Calculated properties

compound  symmetry  system  functional  remark  result  experimental value
Sn2AgSe3  C2/m, no. 12  (111) facet  r²SCAN+rVV10  -  work function φ 4.72 eV  -
CoTi7C16O48  P-1, no. 2  (-111) facet  DFT-r2SCAN  may be polar  specific surface energy 0.43 J m⁻²  -
InPt7  Fm-3m, no. 225  (331) facet  DFT-r2SCAN  -  specific surface energy 1.69 J m⁻²  -
Pt2Ge3  Pnma, no. 62  -  DFT-r2SCAN  -  Wulff shape elongation 1; flatness of the Wulff polyhedron 1.03; area fraction of the dominant facet family in the Wulff shape 20.3 %; average surface energy of the equilibrium crystal shape 1.15 J m⁻²; formation energy at a particle size of 5 nm -0.249 eV atom⁻¹; Wulff crystal sphericity 0.95  -
CaTh(AsO4)2  I-4m2  -  a hybrid's calculation of manganese's light (HSE06 ΔSCF on r²SCAN+U's structure, scaled to measurement)  -  Mn²⁺ photoluminescence (PL) energy 2.563 eV  -
V3ZnO7  Pnma, no. 62  -  r²SCANh  -  computed smallest direct band-gap energy Eg,dir 2.63 eV; ρ_calc 4.13 g cm⁻³; decomposition energy (negative if stable) 30 meV per atom  -
Ir4Ru5  I4/mmm, no. 139  (100) facet  DFT-r2SCAN  -  specific surface energy 3.17 J m⁻²  -
U2IrC2  I4/mmm  -  DFT-r2SCAN  -  average volume per atom 15.3 Å³/atom  volume 15.12 Å³/atom (diffraction)